Calculated properties

## triclinic As2SnTeSe4 [#1]
r²SCAN results
E_form: -0.15 eV atom⁻¹

## Ag3PSe4 [Pmn21]
SOGGA11-X results
theoretical energy band gap: 3.20 eV

## tetragonal Cr-Al compound CrAl [#129]
MACE-MPA-0 (machine-learned potential) results
bulk elastic modulus: 137 GPa

## Ni3Pd3Ga2 [Pmmm]
r²SCAN results
E_form: -0.33 eV atom⁻¹

## orthorhombic magnesium zinc mercury selenide (MgZn2HgSe4) [#39]
r²SCAN results
mean atomic volume: 25.1 Å^3/atom

## hexagonal niobium monosulfide [#187], +1.5% [1-100] uniaxial strain
PET-OMat-S (machine-learned potential) results
mean atomic volume: 16.0 Å^3/atom
experimental value: unstrained NbS (P-6m2): volume 15.55 Å³/atom (diffraction)

## monoclinic aluminum gallium telluride (Al2GaTe3) [#12]
PET-OMAD-S+D3(BJ) (machine-learned potential) results
G_Hill: 18.39 GPa
Young's modulus (Voigt–Reuss–Hill average): 45.99 GPa
Poisson's ratio (Voigt–Reuss–Hill average): 0.251

## rhombohedral hafnium zirconium nitride (Hf2ZrN2) [#160]
LAK results
DOS near EF (about ±0.2 eV): 0.264 states/eV per atom